hexagonal perovskite NiRbCl<sub>3</sub> by optB88-vdW (remark: not the ground state) → E<sub>form</sub> -1.6 eV atom⁻¹
monoclinic In<sub>2</sub>O<sub>3</sub> (space group C2/m, No. 12) by DFT (PBEsol) → average volume per atom 13 Å³/atom; vs measured: In2O3 (R-3c): volume 12.61 Å³/atom (diffraction)
Ca2Sn (space group Pnma), (001) surface, 19.2 Å film by rev-vdW-DF2 → workfunction 3.4 eV
orthorhombic Ag<sub>2</sub>Cu<sub>2</sub>SO (space group Cmm2, No. 35) by MACE-MPA-0 (machine-learned potential) (remark: doubtful: the cell and its end members may not have kept one structure) → enthalpy of mixing ΔH<sub>mix</sub> from the P-43m end members Ag<sub>4</sub>SO and Cu<sub>4</sub>SO -13.60 meV atom⁻¹
TiTaSi4 (space group F222), (110) surface, 4.1 Å film by DFT (PBE) → electronic density of states near the Fermi level (within about 0.2 eV) 0.704 states/eV per atom
rhombohedral GaBSb<sub>2</sub> (space group R3m, No. 160) by WC → theoretical E<sub>g</sub> 0.0 eV
B2AsN (space group Cm) by r2SCAN meta-GGA → average volume per atom 9 Å³/atom
RuCuAl4 (space group P4/mmm), (101) surface, 10.0 Å film by DFT (PBEsol) → mean NN distance 2.458 Å, z<sub>max</sub> − z<sub>min</sub> of the slab's atomic positions 7.913 Å, shortest nearest-neighbor distance 2.408 Å
rhombohedral Ga<sub>2</sub>Li<sub>3</sub>(0001) (space group R-3m, No. 166), d<sub>slab</sub> = 4.6 Å by DFT (PBEsol) → electronic density of states near the Fermi level (within about 0.2 eV) 0.554 states/eV per atom
1H-CaAlSi (space group P-6m2) by DFT (PBEsol) (remark: doubtful: it includes the strain energy of another functional's geometry) → E<sub>form</sub> -0.4 eV atom⁻¹
trigonal Al<sub>2</sub>Zn (space group P-3m1, No. 164), neutral carbon interstitial (C<sub>i</sub>), Zn-rich environment, 24 atoms per supercell by DFT (PBE) (remark: doubtful: it includes the strain energy of another functional's geometry) → energy of formation 1.4 eV
TiCrO4 (space group Pmn21), (100) surface, 8.7 Å film by r2SCAN meta-GGA → electron affinity (EA) 5.8 eV
InGaSeTe (space group P3m1) by MACE-MPA-0+D3(BJ) (machine-learned potential) → second-order elastic constant C<sub>44</sub> 9.00 GPa
monoclinic PtSnS<sub>2</sub>Se<sub>2</sub> (space group Pm, No. 6), 2D slab, thickness 1 layer by rev-vdW-DF2 → E<sub>form</sub> -0.3 eV atom⁻¹
tetragonal HfO<sub>2</sub>(100), d<sub>slab</sub> = 3.6 Å by DFT (PBEsol) → theoretical E<sub>g</sub> 3.8 eV; vs measured: bulk HfO2 (phase not stated): band gap 6.0 eV
cubic diamond (C), substitutional phosphorus atom (P<sub>C</sub>), 1 of 54 replaced by PET-OMat-S (machine-learned potential) → energy of substitution 2.6 eV
MgZnSn4O10 (space group Amm2), N substituting for O (next to 3 Sn and 1 Zn), 5% N by r2SCAN meta-GGA → theoretical max. energy gap near E<sub>F</sub> 1.502 eV, theoretical E<sub>gap</sub> (HOMO-LUMO) 1.502 eV
Na<sub>2</sub>SO<sub>4</sub>-V, neutral sodium self-interstitial (Na<sub>i</sub>), supercell of 42 atoms by r2SCAN meta-GGA → maximum host-atom displacement 0.446 Å
baddeleyite (ZrO<sub>2</sub>), (001) surface, d<sub>slab</sub> = 5.2 Å by HSE06@PBE → electron affinity (EA) 2.4 eV; vs measured: ZrO2 (phase not stated): electron affinity 2.5 eV
rhombohedral AlInPAs(11-20) (space group R3m, No. 160), d<sub>slab</sub> = 16.3 Å by DFT (PBEsol) → mean NN distance 2.443 Å, z<sub>max</sub> − z<sub>min</sub> of the slab's atomic positions 15.29 Å, shortest nearest-neighbor distance 2.350 Å
tetragonal MgNaAs(100) (space group P4/nmm, No. 129), d<sub>slab</sub> = 10.9 Å by DFT (PBEsol) → mean NN distance 2.717 Å, z<sub>max</sub> − z<sub>min</sub> of the slab's atomic positions 8.738 Å, shortest nearest-neighbor distance 2.517 Å
spinel Cr<sub>2</sub>CdS<sub>4</sub> (space group Fd-3m, No. 227), neutral vacancy on the chromium sublattice (V<sub>Cr</sub>), supercell of 28 atoms by r2SCAN meta-GGA → average displacement of first-nearest-neighbor atoms away from the defect site 0.132 Å, maximum host-atom displacement 0.162 Å
tetragonal Ni<sub>4</sub>Pd<sub>2</sub>PtFe (space group P4mm, No. 99), iridium incorporated on the platinum sublattice (Ir<sub>Pt</sub>), 1 of 4 replaced by PET-OMat-S (machine-learned potential) → energy of substitution 0.6 eV
ZnSe (space group Imm2), under -0.75% of biaxial strain in the (110) plane by DFT (PBEsol) → unit cell dimension a 3.957 Å, unit-cell parameter b 4.011 Å, c 5.596 Å